Relaxed structures from a DFT study of interstitial N in Nb2O5 (C2/c)

They can include metastable forms and reference structures, such as a clean host or a free molecule. Learned potentials proposed many of the starting structures, and made any amorphous part.

A periodic cell (NNb20O50, charge +4, atomic moments summing to 0.8 μB), relaxed in r2SCAN with forces of up to 1.01 eV/Å left:
71
Lattice="6.3972 -7.3394 0.0298 -7.8231 -2.4465 5.3619 -4.9713 -7.3394 -5.4214" pbc="T T T"
Nb -0.768 -13.637 -4.277
Nb -3.502 -11.081 -4.018
O -5.282 -6.815 -3.869
O -1.725 -15.03 -3.434
O -1.66 -10.22 -3.379
O 2.087 -11.995 -2.731
O -7.119 -10.057 -2.556
O -4.151 -9.58 -2.531
O -0.751 -7.617 -2.503
O -0.485 -12.719 -2.42
O -3.109 -11.959 -2.072
O 3.182 -9.37 -2.127
O -3.286 -6.891 -2.044
Nb -5.105 -6.435 -1.768
Nb -1.239 -11.173 -1.488
Nb -4.241 -13.413 -1.418
O -6.006 -12.649 -1.375
O 0.404 -10.209 -1.376
Nb -7.93 -8.633 -1.374
Nb -1.435 -6.076 -1.363
Nb 2.255 -10.782 -1.268
N -3.876 -9.692 -1.271
O -6.143 -7.874 -1.307
Nb 2.065 -6.135 -1.348
O 0.341 -5.326 -1.347
O -2.634 -9.609 -0.819
O -2.476 -14.348 -0.696
O -8.846 -11.873 -0.708
O 4.004 -6.972 -0.699
O -2.468 -4.516 -0.698
O -4.788 -10.126 -0.466
O -5.016 -14.947 -0.306
O 1.457 -7.657 -0.225
O -5.03 -5.251 -0.249
O 1.415 -2.668 -0.075
O -1.467 -2.161 0.136
O -7.786 -14.376 0.22
O -1.371 -11.94 0.172
O -7.828 -9.53 0.19
O -1.465 -7.072 0.154
O -3.923 -12.568 0.636
O -10.301 -10.133 0.644
O 2.469 -5.268 0.708
O -3.988 -2.838 0.669
O -3.973 -7.666 0.781
O -0.435 -9.318 1.233
Nb -11.195 -8.545 1.182
Nb -8.514 -6.107 1.237
O -6.69 -11.719 1.266
Nb -8.517 -11.079 1.348
Nb -4.929 -11.021 1.324
O -6.742 -6.881 1.309
Nb 1.306 -8.628 1.357
Nb -2.232 -8.513 1.365
O -0.326 -4.394 1.395
Nb -2.13 -3.73 1.356
Nb -4.958 -6.257 1.555
O -9.579 -7.665 1.934
O -3.156 -10.133 1.978
O -3.166 -5.242 2.023
O -5.686 -9.454 2.41
O 0.695 -7.07 2.462
O -5.727 -4.593 2.478
O -8.499 -5.174 2.831
O -2.124 -7.621 2.933
O -4.707 -2.09 3.323
O -4.674 -6.973 3.433
Nb -2.718 -11.007 3.979
Nb -5.659 -3.683 4.042
O -1.023 -10.191 4.131
Nb -2.795 -6.063 4.101

A periodic cell (NNb20O50, charge +2, atomic moments summing to 0.8 μB), relaxed in r2SCAN with forces of up to 0.83 eV/Å left:
71
Lattice="6.3972 -7.3394 0.0298 -7.8231 -2.4465 5.3619 -4.9713 -7.3394 -5.4214" pbc="T T T"
Nb -0.716 -13.49 -4.084
Nb -3.475 -11.018 -4.138
O -5.286 -6.855 -4.132
Nb -3.478 -6.444 -3.787
O -1.739 -15.016 -3.396
O -1.737 -10.155 -3.436
O 2.097 -11.86 -2.952
O -4.23 -9.496 -2.929
O -0.663 -12.488 -2.568
O -7.082 -10.063 -2.542
O -0.87 -7.586 -2.549
O -3.185 -11.871 -2.074
O 3.188 -9.516 -2.04
O -3.331 -6.967 -1.956
Nb -1.367 -10.988 -1.354
O 0.414 -10.22 -1.373
Nb -7.814 -8.534 -1.412
O -6.028 -7.812 -1.379
Nb 2.209 -6.102 -1.389
Nb -4.184 -13.304 -1.342
O -6.012 -12.679 -1.317
Nb -4.324 -8.717 -1.276
Nb -1.348 -6.065 -1.305
O 0.406 -5.36 -1.328
Nb 2.159 -10.878 -1.037
O -8.857 -11.863 -0.773
O -2.545 -14.387 -0.687
O -2.436 -9.475 -0.693
O 3.964 -7.014 -0.698
O -2.417 -4.535 -0.675
O -4.921 -5.248 -0.322
O 1.43 -2.734 -0.266
O -5.014 -10.178 -0.2
O 1.432 -7.607 -0.18
O -7.854 -14.398 0.094
O -1.254 -12.031 0.115
O -7.86 -9.485 0.136
O -1.404 -7.097 0.195
O -1.416 -2.198 0.164
O -5.141 -14.535 0.347
O -10.395 -10.127 0.518
O -3.663 -12.445 0.551
O -3.931 -7.763 0.662
O 2.478 -5.257 0.673
O -3.954 -2.781 0.691
N -5.614 -13.648 1.28
Nb -8.577 -11.028 1.267
O -0.337 -9.366 1.333
Nb -2.128 -8.65 1.347
O -6.707 -6.945 1.286
Nb -8.488 -6.209 1.308
Nb -4.936 -6.208 1.275
O -6.833 -11.595 1.409
Nb -4.949 -11.203 1.391
Nb 1.375 -8.486 1.41
O -0.289 -4.464 1.4
Nb -2.034 -3.736 1.358
O -3.172 -10.183 2.005
O -9.587 -7.693 2.013
O -3.138 -5.253 1.951
O -5.677 -4.628 2.354
O -5.629 -9.556 2.468
O 0.653 -7.088 2.606
O -8.48 -5.191 2.82
O -2.11 -7.619 2.86
O -4.642 -6.98 3.302
O -4.644 -2.106 3.323
Nb -5.654 -3.669 3.895
Nb -2.791 -10.984 4.015
O -1.042 -10.24 4.005
Nb -2.832 -6.071 3.985

A periodic cell (NNb48O120, charge -3), relaxed in r2SCAN:
169
Lattice="-12.7944 0 -0.0595 -3.5454 7.3394 -10.813 -3.5454 -7.3394 -10.813" pbc="T T T"
O -17.422 -0.373 -21.013
O -7.342 0.523 -20.305
O -10.209 -0.37 -19.655
O -12.761 0.274 -19.146
O -15.593 -0.245 -18.81
O -11.721 -2.087 -18.276
O -18.098 0.357 -18.293
Nb -6.314 -1.161 -17.63
Nb -9.902 -1.148 -17.648
O -8.118 -0.449 -17.61
Nb -12.763 1.227 -17.588
Nb -16.328 1.296 -17.591
O -14.531 1.984 -17.56
O -17.343 -2.105 -16.994
O -10.939 0.354 -16.935
O -17.386 2.794 -16.897
O -7.055 -2.718 -16.426
O -13.464 -0.295 -16.442
O -7.102 2.145 -16.408
O -9.902 -2.203 -16.154
O -16.332 0.249 -16.066
O -9.934 2.692 -16.048
O -12.44 -2.825 -15.598
O -12.442 2.073 -15.553
O -6.054 -0.375 -15.542
Nb -10.592 -3.74 -14.984
O -15.26 -2.025 -14.966
O -8.831 -4.474 -14.922
Nb -7.048 -3.694 -14.891
Nb -17.025 -1.27 -14.941
Nb -13.467 -1.315 -14.898
O -8.861 0.425 -14.873
Nb -10.662 1.127 -14.864
Nb -7.075 1.153 -14.877
O -15.273 2.906 -14.908
Nb -17.059 3.642 -14.911
Nb -13.475 3.611 -14.908
O -11.692 -0.376 -14.251
O -5.267 -2.822 -14.22
O -5.282 2.072 -14.201
O -11.679 4.53 -14.231
O -14.233 0.311 -13.821
O -14.201 5.148 -13.752
O -14.12 -4.632 -13.705
O -7.8 -2.173 -13.74
O -7.8 2.724 -13.726
O -17.069 -5.167 -13.451
O -10.523 -2.645 -13.532
O -17.054 -0.302 -13.394
O -10.633 2.152 -13.355
O -17.062 4.609 -13.365
O -6.793 -4.534 -12.858
O -13.281 -1.984 -12.919
O -13.159 2.786 -12.877
O -6.799 0.353 -12.834
O -6.773 5.257 -12.827
O -15.942 -2.89 -12.252
Nb -7.844 -6.019 -12.188
O -9.632 -5.343 -12.178
Nb -4.887 -3.6 -12.191
Nb -7.872 -1.18 -12.2
O -9.666 -0.565 -12.198
Nb -14.144 1.205 -12.246
Nb -4.954 1.251 -12.18
O -15.962 1.942 -12.22
Nb -11.358 3.692 -12.203
Nb -7.786 3.708 -12.194
O -9.576 4.43 -12.187
Nb -14.187 6.141 -12.215
Nb -4.971 6.185 -12.166
Nb -11.519 -5.924 -12.12
Nb -14.093 -3.771 -12.085
Nb -11.454 -1.498 -12.126
O -11.91 -3.632 -11.833
O -12.416 0.274 -11.554
O -12.393 5.22 -11.555
O -5.991 -2.089 -11.548
O -5.981 2.803 -11.531
O -15.409 -5.078 -11.143
O -14.959 -0.281 -11.061
O -14.918 4.591 -11.077
O -8.519 -2.76 -11.031
O -8.508 2.152 -11.041
O -8.502 7.049 -11.045
N -13.073 -5.244 -10.927
O -11.278 -7.141 -10.749
O -11.354 2.68 -10.689
O -5.077 -4.571 -10.631
O -4.978 0.265 -10.643
O -4.955 5.181 -10.637
O -11.282 -1.882 -10.329
O -13.911 -2.754 -10.166
O -7.507 -0.386 -10.168
O -13.87 2.072 -10.191
O -7.474 4.519 -10.152
O -7.544 -5.286 -10.149
Nb -14.657 -5.947 -9.676
Nb -12.079 -3.72 -9.702
Nb -12.072 1.105 -9.554
Nb -5.532 -6.167 -9.51
O -10.331 -4.46 -9.53
Nb -8.502 -3.759 -9.499
O -3.926 -2.025 -9.486
Nb -5.71 -1.311 -9.523
Nb -14.959 -1.236 -9.514
O -10.263 0.481 -9.456
Nb -8.481 1.183 -9.495
O -3.879 2.896 -9.491
Nb -14.876 3.609 -9.542
Nb -5.661 3.623 -9.496
O -10.268 5.349 -9.488
Nb -12.055 6.106 -9.529
Nb -8.48 6.088 -9.507
O -13.085 4.537 -8.879
O -6.725 -2.832 -8.84
O -13.15 -0.36 -8.839
O -6.682 2.07 -8.84
O -13.101 -5.152 -8.601
O -2.797 -4.599 -8.315
O -9.232 -2.203 -8.315
O -2.874 0.286 -8.315
O -9.197 2.733 -8.35
O -2.811 5.163 -8.327
O -5.668 -5.179 -7.95
O -12.151 -2.767 -7.98
O -5.689 -0.308 -7.98
O -12.086 2.156 -8.038
O -5.646 4.601 -7.964
O -14.66 -2.08 -7.464
O -8.188 0.346 -7.462
O -14.59 2.798 -7.499
O -8.211 -4.554 -7.445
Nb -12.747 -1.317 -6.882
Nb -12.773 3.686 -6.857
Nb -6.405 -3.679 -6.772
Nb -2.839 -3.646 -6.764
O -4.623 -2.925 -6.767
Nb -9.204 -1.202 -6.801
O -10.999 -0.482 -6.799
Nb -6.355 1.223 -6.805
Nb -2.767 1.233 -6.751
O -4.582 1.955 -6.777
Nb -9.2 3.724 -6.819
O -10.99 4.427 -6.836
O -13.819 0.324 -6.17
O -7.398 2.778 -6.163
O -7.418 -2.112 -6.125
O -9.923 2.173 -5.651
O -9.941 -2.735 -5.623
O -3.563 -0.287 -5.599
O -12.802 -2.178 -5.256
O -6.38 0.264 -5.255
O -12.763 2.698 -5.323
O -8.904 -0.356 -4.76
O -2.537 -2.811 -4.699
O -2.498 2.085 -4.744
Nb -13.499 1.149 -4.156
Nb -3.559 -1.259 -4.055
O -11.695 0.47 -4.103
Nb -9.913 1.198 -4.11
O -5.338 -1.979 -4.042
Nb -7.128 -1.227 -4.029
O -1.728 -0.372 -3.401
O -8.112 2.104 -3.416
O -4.254 0.277 -2.891
O -7.157 -0.217 -2.539
O -9.618 0.322 -2.093
O -12.425 -0.465 -1.437
O -2.438 0.377 -0.705

A periodic cell (NNb48O120, charge -1), relaxed in r2SCAN with forces of up to 0.15 eV/Å left:
169
Lattice="-12.7944 0 -0.0595 -3.5454 7.3394 -10.813 -3.5454 -7.3394 -10.813" pbc="T T T"
O -17.37 -0.347 -21.01
N -7.254 0.445 -20.372
O -8.16 -0.443 -20.006
O -10.477 -0.304 -19.535
O -12.913 0.282 -19.125
O -15.621 -0.28 -18.75
O -18.119 0.38 -18.258
O -11.771 -2.1 -18.246
Nb -9.937 -1.139 -17.619
Nb -16.317 1.264 -17.595
Nb -12.777 1.26 -17.608
O -14.547 2.02 -17.566
Nb -6.347 -1.157 -17.543
O -8.14 -0.46 -17.436
O -17.353 2.817 -16.965
O -17.346 -2.072 -16.945
O -10.978 0.373 -16.913
O -7.066 -2.732 -16.405
O -13.489 -0.27 -16.423
O -7.079 2.173 -16.42
O -9.972 -2.173 -16.101
O -16.316 0.287 -16.052
O -9.925 2.727 -16.049
O -12.469 -2.814 -15.562
O -6.042 -0.356 -15.51
O -12.455 2.104 -15.542
O -8.868 -4.43 -14.899
Nb -10.651 -3.692 -14.906
Nb -7.079 -3.716 -14.878
O -15.256 -1.994 -14.908
Nb -17.037 -1.265 -14.905
Nb -13.471 -1.267 -14.898
O -8.871 0.467 -14.864
Nb -10.658 1.194 -14.885
Nb -7.086 1.188 -14.885
O -15.256 2.897 -14.908
Nb -17.041 3.608 -14.946
Nb -13.476 3.644 -14.9
O -5.277 -2.805 -14.212
O -11.673 -0.351 -14.239
O -5.279 2.082 -14.212
O -11.669 4.535 -14.236
O -14.181 -4.593 -13.776
O -7.802 -2.168 -13.723
O -14.198 0.287 -13.738
O -7.804 2.723 -13.723
O -14.181 5.175 -13.724
O -17.037 -5.167 -13.389
O -10.636 -2.705 -13.372
O -17.034 -0.277 -13.373
O -17.033 4.618 -13.435
O -10.65 2.177 -13.348
O -13.15 -2.063 -12.861
O -13.168 2.818 -12.855
O -6.79 5.25 -12.873
O -6.764 -4.535 -12.838
O -6.767 0.359 -12.843
O -15.98 -2.849 -12.253
Nb -11.36 -6.057 -12.195
Nb -7.794 -6.08 -12.201
O -9.567 -5.335 -12.208
Nb -14.204 -3.621 -12.226
Nb -4.955 -3.613 -12.171
Nb -11.365 -1.166 -12.198
Nb -7.792 -1.177 -12.192
O -9.573 -0.444 -12.195
Nb -14.193 1.279 -12.209
Nb -4.966 1.263 -12.167
O -15.98 2.007 -12.213
Nb -11.367 3.72 -12.185
Nb -7.802 3.715 -12.189
O -9.581 4.448 -12.197
Nb -4.975 6.14 -12.222
Nb -14.186 6.185 -12.193
O -12.361 -4.509 -11.552
O -5.988 -2.072 -11.519
O -12.386 0.377 -11.54
O -6.026 2.772 -11.523
O -12.384 5.256 -11.544
O -14.904 -5.073 -11.094
O -8.504 -2.721 -11.029
O -14.908 -0.264 -11.048
O -8.535 2.166 -11.031
O -14.915 4.635 -11.029
O -8.53 7.065 -11.041
O -4.971 5.029 -10.779
O -11.331 -7.048 -10.67
O -11.326 -2.146 -10.663
O -11.355 2.735 -10.65
O -4.943 -4.581 -10.633
O -4.955 0.283 -10.629
O -7.485 -5.259 -10.162
O -13.855 -2.777 -10.168
O -13.882 2.099 -10.162
O -7.496 4.541 -10.159
O -7.481 -0.36 -10.143
Nb -14.821 -6.071 -9.517
Nb -5.692 -6.142 -9.513
O -10.273 -4.425 -9.5
Nb -12.054 -3.684 -9.504
Nb -8.492 -3.711 -9.497
O -3.887 -1.983 -9.467
Nb -14.895 -1.256 -9.517
Nb -5.675 -1.264 -9.475
O -10.298 0.453 -9.495
Nb -12.078 1.196 -9.494
Nb -8.514 1.182 -9.498
Nb -14.906 3.643 -9.503
Nb -5.692 3.624 -9.487
O -10.312 5.351 -9.486
Nb -12.083 6.092 -9.489
Nb -8.514 6.098 -9.491
O -3.898 2.911 -9.442
O -13 -5.243 -8.826
O -6.687 -2.817 -8.828
O -13.098 -0.345 -8.845
O -6.71 2.085 -8.825
O -13.097 4.535 -8.835
O -2.77 -4.545 -8.302
O -9.212 -2.168 -8.333
O -2.826 0.292 -8.302
O -9.232 2.718 -8.338
O -2.805 5.166 -8.249
O -12.053 -2.697 -7.968
O -12.066 2.173 -7.955
O -5.686 4.662 -7.986
O -5.659 -5.218 -7.927
O -5.673 -0.276 -7.942
O -8.187 -4.546 -7.463
O -14.586 -2.054 -7.466
O -14.589 2.81 -7.462
O -8.193 0.359 -7.449
Nb -6.387 -3.654 -6.788
Nb -2.813 -3.6 -6.756
O -4.612 -2.902 -6.778
Nb -12.779 -1.167 -6.8
Nb -9.207 -1.185 -6.796
O -10.99 -0.447 -6.799
Nb -6.395 1.268 -6.779
Nb -2.823 1.272 -6.765
O -4.61 1.999 -6.772
Nb -12.79 3.723 -6.8
Nb -9.223 3.711 -6.804
O -11.01 4.441 -6.789
O -13.809 0.373 -6.153
O -7.41 -2.101 -6.132
O -7.423 2.802 -6.133
O -9.938 -2.715 -5.626
O -3.544 -0.28 -5.622
O -9.942 2.157 -5.641
O -12.772 -2.166 -5.277
O -12.785 2.73 -5.266
O -6.382 0.276 -5.25
O -8.902 -0.36 -4.754
O -2.509 -2.803 -4.724
O -2.513 2.077 -4.717
O -5.325 -1.996 -4.088
Nb -7.111 -1.263 -4.083
Nb -3.546 -1.266 -4.086
O -11.714 0.46 -4.105
Nb -13.498 1.187 -4.111
Nb -9.925 1.191 -4.1
O -1.735 -0.364 -3.416
O -8.12 2.094 -3.442
O -4.255 0.282 -2.931
O -7.095 -0.27 -2.555
O -9.618 0.379 -2.055
O -12.442 -0.473 -1.433
O -2.449 0.34 -0.713

A periodic cell (NNb48O120, charge +1), relaxed in r2SCAN with forces of up to 0.27 eV/Å left:
169
Lattice="-12.7944 0 -0.0595 -3.5454 7.3394 -10.813 -3.5454 -7.3394 -10.813" pbc="T T T"
O -17.435 -0.373 -20.998
O -7.432 0.415 -20.255
O -10.23 -0.343 -19.608
O -12.766 0.277 -19.135
O -15.633 -0.254 -18.789
O -11.751 -2.075 -18.267
O -18.149 0.35 -18.315
Nb -9.945 -1.197 -17.557
Nb -6.39 -1.203 -17.58
O -8.166 -0.45 -17.576
Nb -16.34 1.311 -17.645
Nb -12.765 1.269 -17.603
O -14.558 2.008 -17.631
O -17.376 -2.078 -16.98
O -10.978 0.35 -16.933
O -17.359 2.816 -16.935
O -7.122 -2.73 -16.428
O -13.502 -0.271 -16.448
O -7.124 2.204 -16.343
O -16.326 0.315 -16.104
O -9.936 2.698 -16.073
O -9.926 -2.165 -16.019
O -12.462 -2.802 -15.568
O -6.067 -0.355 -15.553
O -12.463 2.086 -15.567
O -15.28 -1.977 -14.979
Nb -17.033 -1.189 -14.98
O -8.902 -4.461 -14.898
Nb -10.692 -3.714 -14.888
Nb -7.14 -3.736 -14.908
Nb -13.493 -1.26 -14.917
O -8.886 0.44 -14.87
Nb -10.666 1.185 -14.888
Nb -7.104 1.172 -14.858
O -15.265 2.895 -14.9
Nb -17.047 3.614 -14.899
Nb -13.485 3.636 -14.903
O -5.28 -2.796 -14.261
O -11.695 -0.37 -14.233
O -5.29 2.078 -14.195
O -11.68 4.529 -14.238
O -14.188 -4.573 -13.762
O -7.791 -2.185 -13.71
O -14.214 0.267 -13.746
O -7.817 2.715 -13.691
O -14.191 5.162 -13.737
O -17.05 -5.167 -13.451
O -17.057 -0.261 -13.415
O -10.652 2.171 -13.36
O -17.069 4.588 -13.361
O -10.671 -2.739 -13.348
O -6.761 -4.53 -12.861
O -13.216 -2.113 -12.853
O -13.172 2.796 -12.864
O -6.778 0.347 -12.819
O -6.797 5.264 -12.82
Nb -4.991 -3.501 -12.397
O -16.031 -2.814 -12.399
Nb -11.373 -6.074 -12.192
Nb -7.797 -6.068 -12.177
O -9.579 -5.342 -12.171
Nb -14.242 -3.634 -12.183
Nb -11.395 -1.185 -12.209
Nb -7.828 -1.176 -12.181
O -9.605 -0.458 -12.203
Nb -14.2 1.261 -12.214
Nb -4.979 1.28 -12.161
O -15.986 1.989 -12.214
Nb -11.379 3.713 -12.188
Nb -7.813 3.711 -12.169
O -9.592 4.442 -12.175
Nb -4.998 6.142 -12.165
Nb -14.204 6.168 -12.206
O -12.454 -4.558 -11.528
O -6 -2.136 -11.495
O -12.399 0.352 -11.544
O -6.001 2.811 -11.5
O -12.399 5.251 -11.546
O -15.024 -5.567 -11.409
O -14.918 4.605 -11.054
O -8.536 -2.711 -11.021
O -14.915 -0.283 -11.049
O -8.523 2.162 -11.015
O -8.473 7.107 -10.974
O -4.352 -4.643 -10.779
O -11.364 -7.054 -10.662
O -11.358 -2.178 -10.671
O -11.367 2.717 -10.661
N -15.768 -4.614 -10.621
O -4.963 0.262 -10.643
O -4.99 5.184 -10.612
O -7.322 -5.145 -10.195
O -13.863 -2.798 -10.175
O -13.888 2.076 -10.171
O -7.483 -0.371 -10.149
O -7.505 4.534 -10.121
Nb -5.711 -6.213 -9.471
O -10.277 -4.446 -9.503
Nb -12.066 -3.693 -9.511
Nb -8.506 -3.685 -9.481
O -3.887 -2.004 -9.459
Nb -14.905 -1.257 -9.507
Nb -5.67 -1.251 -9.455
O -10.294 0.45 -9.491
Nb -12.08 1.179 -9.495
Nb -8.509 1.171 -9.486
O -3.912 2.899 -9.463
Nb -14.915 3.615 -9.528
Nb -5.693 3.63 -9.456
O -10.324 5.358 -9.524
Nb -8.561 6.049 -9.473
Nb -12.141 6.091 -9.506
Nb -14.95 -6.158 -9.418
O -13.154 -5.225 -8.871
O -6.703 -2.789 -8.809
O -13.1 -0.365 -8.843
O -6.711 2.082 -8.815
O -13.12 4.53 -8.849
O -9.22 -2.172 -8.326
O -2.839 0.281 -8.303
O -9.231 2.725 -8.333
O -2.85 5.159 -8.3
O -2.87 -4.686 -8.093
O -5.647 -5.124 -8.006
O -12.067 -2.737 -7.961
O -12.078 2.167 -7.965
O -5.664 -0.271 -7.926
O -5.691 4.612 -7.917
O -8.191 -4.544 -7.464
O -14.59 -2.082 -7.472
O -14.604 2.805 -7.477
O -8.2 0.357 -7.441
Nb -6.397 -3.627 -6.778
Nb -12.8 -1.194 -6.797
Nb -9.228 -1.179 -6.78
O -11.011 -0.463 -6.802
Nb -6.407 1.27 -6.765
Nb -2.837 1.268 -6.768
O -4.618 1.996 -6.765
Nb -12.801 3.71 -6.809
Nb -9.235 3.706 -6.799
O -11.013 4.437 -6.818
Nb -2.846 -3.577 -6.678
O -4.633 -2.862 -6.734
O -13.825 0.355 -6.162
O -7.429 -2.098 -6.115
O -7.425 2.816 -6.125
O -9.951 -2.724 -5.629
O -3.55 -0.28 -5.598
O -9.944 2.172 -5.635
O -12.799 -2.168 -5.255
O -12.796 2.716 -5.287
O -6.398 0.28 -5.236
O -2.521 -2.802 -4.676
O -8.924 -0.35 -4.75
O -2.533 2.088 -4.728
O -5.34 -1.984 -4.057
Nb -7.128 -1.259 -4.071
Nb -3.558 -1.254 -4.056
O -11.72 0.448 -4.105
Nb -13.513 1.151 -4.136
Nb -9.953 1.2 -4.086
O -1.752 -0.369 -3.393
O -8.139 2.079 -3.422
O -4.268 0.288 -2.894
O -7.11 -0.275 -2.533
O -9.63 0.361 -2.064
O -12.461 -0.517 -1.451
O -2.407 0.414 -0.697

A periodic cell (NNb48O120, charge +3), relaxed in r2SCAN with forces of up to 0.48 eV/Å left:
169
Lattice="-12.7944 0 -0.0595 -3.5454 7.3394 -10.813 -3.5454 -7.3394 -10.813" pbc="T T T"
O -7.409 0.449 -20.294
Nb -18.369 0.72 -20.012
O -10.243 -0.372 -19.646
O -12.771 0.272 -19.176
O -15.71 -0.268 -18.831
O -11.735 -2.092 -18.262
O -18.22 0.361 -18.158
Nb -9.939 -1.216 -17.583
O -8.153 -0.481 -17.57
Nb -12.72 1.24 -17.642
Nb -16.268 1.282 -17.591
O -14.518 2.002 -17.611
Nb -6.449 -1.372 -17.456
O -10.959 0.349 -16.959
O -17.369 2.804 -16.99
O -17.364 -2.103 -16.949
O -13.502 -0.281 -16.501
O -7.076 2.124 -16.527
O -7.154 -2.839 -16.425
O -16.316 0.265 -16.082
O -9.929 2.722 -16.084
O -9.931 -2.181 -16.039
O -12.465 -2.796 -15.561
O -12.424 2.061 -15.588
O -6.07 -0.393 -15.53
Nb -13.487 -1.233 -14.953
Nb -13.423 3.61 -14.956
O -8.902 -4.466 -14.857
Nb -10.694 -3.707 -14.883
O -15.257 -2 -14.903
Nb -17.044 -1.28 -14.918
O -8.846 0.456 -14.914
Nb -10.64 1.162 -14.901
Nb -7.07 1.188 -14.935
O -15.223 2.855 -14.92
Nb -16.961 3.608 -14.903
Nb -7.129 -3.782 -14.802
O -5.271 2.096 -14.263
O -11.674 4.528 -14.261
O -5.292 -2.823 -14.207
O -11.671 -0.369 -14.247
O -14.188 0.292 -13.778
O -7.781 2.734 -13.779
O -14.223 5.142 -13.832
O -14.243 -4.668 -13.662
O -7.809 -2.169 -13.738
O -17.056 -5.173 -13.371
O -10.673 -2.724 -13.351
O -17.045 -0.285 -13.392
O -10.627 2.159 -13.376
O -17.029 4.614 -13.389
O -13.184 -2.072 -12.906
O -6.773 0.377 -12.883
O -13.147 2.811 -12.886
O -6.808 -4.529 -12.823
O -6.773 5.271 -12.847
O -15.976 2.004 -12.255
Nb -14.205 6.086 -12.288
Nb -11.409 -6.116 -12.192
O -9.631 -5.341 -12.157
Nb -4.979 -3.596 -12.194
Nb -14.139 -3.544 -12.236
O -15.977 -2.933 -12.18
Nb -11.336 -1.164 -12.184
Nb -7.778 -1.156 -12.214
O -9.573 -0.439 -12.192
Nb -14.189 1.287 -12.248
Nb -4.967 1.274 -12.192
Nb -11.342 3.694 -12.211
Nb -7.78 3.699 -12.229
O -9.566 4.433 -12.208
Nb -4.964 6.162 -12.167
Nb -7.849 -6.044 -12.107
O -12.542 -4.62 -11.489
O -5.997 -2.06 -11.536
O -12.398 0.35 -11.545
O -5.987 2.822 -11.541
O -12.37 5.239 -11.545
O -8.513 -2.723 -11.052
O -14.93 -0.249 -11.088
O -14.903 4.581 -11.093
O -8.514 2.178 -11.048
O -8.528 7.042 -11.037
O -11.367 -7.1 -10.658
O -5.023 -4.608 -10.651
O -11.369 -2.218 -10.693
O -11.349 2.721 -10.667
O -15.148 -4.974 -10.581
O -4.998 0.321 -10.647
O -4.957 5.176 -10.637
O -13.872 6.886 -10.252
O -13.844 -2.736 -10.182
O -7.509 -0.344 -10.168
O -13.882 2.09 -10.181
O -7.467 4.525 -10.163
O -7.513 -5.268 -10.137
N -15.666 -4.104 -9.754
Nb -5.705 -6.159 -9.498
O -10.324 -4.427 -9.502
Nb -12.12 -3.735 -9.49
Nb -8.537 -3.671 -9.504
O -3.924 -1.838 -9.454
Nb -14.916 -1.174 -9.529
Nb -5.726 -1.226 -9.475
O -10.299 0.455 -9.505
Nb -12.072 1.189 -9.509
Nb -8.515 1.206 -9.507
Nb -14.883 3.633 -9.532
Nb -5.669 3.617 -9.483
O -10.244 5.285 -9.456
Nb -11.991 5.997 -9.513
Nb -8.455 6.052 -9.5
O -3.877 2.922 -9.446
O -13.081 4.514 -8.862
O -13.207 -5.298 -8.82
O -6.717 -2.803 -8.842
O -13.106 -0.356 -8.831
O -6.714 2.094 -8.828
O -2.9 -4.587 -8.531
O -9.24 -2.155 -8.35
O -2.811 0.333 -8.3
O -9.245 2.726 -8.329
O -2.773 5.272 -8.34
O -5.661 -5.177 -7.971
O -12.101 -2.745 -7.966
O -12.081 2.163 -7.963
O -5.712 -0.26 -7.928
O -5.668 4.607 -7.945
O -8.179 -4.531 -7.47
O -14.636 -2.122 -7.508
O -14.61 2.842 -7.464
O -8.217 0.371 -7.448
Nb -6.422 -3.635 -6.798
O -4.58 -2.939 -6.84
Nb -12.79 -1.165 -6.816
Nb -9.216 -1.17 -6.807
O -11.017 -0.463 -6.784
Nb -6.406 1.275 -6.773
O -4.618 1.993 -6.754
Nb -12.778 3.695 -6.796
Nb -9.227 3.708 -6.795
O -11.013 4.453 -6.797
Nb -2.826 1.297 -6.75
Nb -2.813 -3.461 -6.464
O -7.411 -2.08 -6.142
O -13.827 0.354 -6.149
O -7.44 2.811 -6.114
O -9.92 -2.748 -5.671
O -3.552 -0.273 -5.598
O -9.963 2.189 -5.606
O -12.836 -2.194 -5.293
O -12.789 2.715 -5.26
O -6.403 0.288 -5.236
O -8.921 -0.362 -4.758
O -2.567 -2.787 -4.701
O -2.529 2.074 -4.693
O -5.328 -1.982 -4.083
Nb -7.115 -1.253 -4.089
O -11.726 0.438 -4.099
Nb -13.494 1.184 -4.094
Nb -9.945 1.175 -4.092
Nb -3.608 -1.113 -3.982
O -1.743 -0.356 -3.392
O -8.168 2.092 -3.397
O -4.32 0.346 -2.898
O -7.115 -0.277 -2.54
O -9.637 0.318 -2.06
O -12.415 -0.46 -1.413
O -2.463 0.362 -0.715
